DFT results

Q: What does DFT (PBEsol) give for K2MoOF5 (space group I4mm)?
A: The frequency of the lowest Γ-point optical mode (negative values denote imaginary frequencies) is -61.22 cm^-1.

Task: estimate the rev-vdW-DF2 result for PtAg3 (space group Pm-3m, cubic).
Answer: frequency of the lowest Γ-point optical mode (negative values denote imaginary frequencies) 114.3 cm^-1

Q: What does hybrid DFT (HSE06) give for SrMgPdZn (space group R3m, rhombohedral)?
A: The frequency of the lowest Γ-point optical mode (negative values denote imaginary frequencies) is 72.69 cm^-1.

Task: estimate the PET-MAD-S 1.6 (machine-learned potential) result for SbSO (space group I4/mmm, tetragonal).
Answer: frequency of the lowest Γ-point optical mode (negative values denote imaginary frequencies) -64.24 cm^-1

Q: What does DFT (r2SCAN) give for Al5PSb4 (space group R3m, rhombohedral)?
A: The frequency of the lowest Γ-point optical mode (negative values denote imaginary frequencies) is 41.41 cm^-1, the average κL at 300 K is 26.45 W/(m K), the basal-plane (⊥ c) lattice thermal conductivity at T = 300 K is 29.59 W/(m K) and the isotropic average of the lattice thermal conductivity tensor at 300 K in the absence of isotopic disorder is 27.07 W/(m K).

Task: estimate the SevenNet-l3i5 (machine-learned potential) result for KZn2BO3Cl2 (space group R32, rhombohedral).
Answer: frequency of the lowest Γ-point optical mode (negative values denote imaginary frequencies) 39.71 cm^-1

Task: estimate the hybrid DFT (HSE06) result for cubic dicalcium stannide.
Answer: frequency of the lowest Γ-point optical mode (negative values denote imaginary frequencies) 146.8 cm^-1

Task: estimate the MEAM (force field) result for MnNi5 (space group Cmmm) (+3.38% shear strain between [100] and [010]).
Answer: frequency of the lowest Γ-point optical mode (negative values denote imaginary frequencies) 178.3 cm^-1

Q: What does DFT (r2SCAN) give for Ga3SbN3As (space group P3m1, trigonal) (on the lattice of Ga3AlN3As)?
A: The frequency of the lowest Γ-point optical mode (negative values denote imaginary frequencies) is -74.57 cm^-1.

When ZnSe (F-43m) is measured, the electronic permittivity is 5.9 and the refractive index is 2.44 (at 2300 nm).
Q: What does DFT (r2SCAN) give for ZnSe (space group P63mc)?
A: The frequency of the lowest Γ-point optical mode (negative values denote imaginary frequencies) is 21.51 cm^-1, the relative permittivity εr (electronic contribution, averaged over directions) is 6.385 and the direction-averaged n(0) is 2.527.

Q: What does DFT (PBEsol) give for Mg2Zn3S4Te (space group R3m, rhombohedral) (-0.75% biaxial strain in the (0001) plane)?
A: The frequency of the lowest Γ-point optical mode (negative values denote imaginary frequencies) is 22.63 cm^-1.

Task: estimate the DFT (PBEsol) result for Au3Ag2 (space group C2/m, monoclinic) (+2.4% biaxial strain in the (001) plane).
Answer: frequency of the lowest Γ-point optical mode (negative values denote imaginary frequencies) 67.52 cm^-1

Task: estimate the rVV10 result for Ge2SSe3 (space group P-1) (on the lattice of Hf2SSe3).
Answer: frequency of the lowest Γ-point optical mode (negative values denote imaginary frequencies) 50.23 cm^-1

Q: What does DFT (r2SCAN) give for NiTi (space group P21/m) (+2% uniaxial strain along [100])?
A: The frequency of the lowest Γ-point optical mode (negative values denote imaginary frequencies) is 149.0 cm^-1.

Q: What does DFT (r2SCAN) give for infinite-layer LaNiO2 (-3% biaxial strain in the (100) plane) (remark: doubtful)?
A: The frequency of the lowest Γ-point optical mode (negative values denote imaginary frequencies) is 108.7 cm^-1.

Q: What does r2SCAN+D3(BJ) give for SiCl4 (tetrachlorosilane) (space group I-42m, tetragonal)?
A: The frequency of the lowest Γ-point optical mode (negative values denote imaginary frequencies) is 57.92 cm^-1.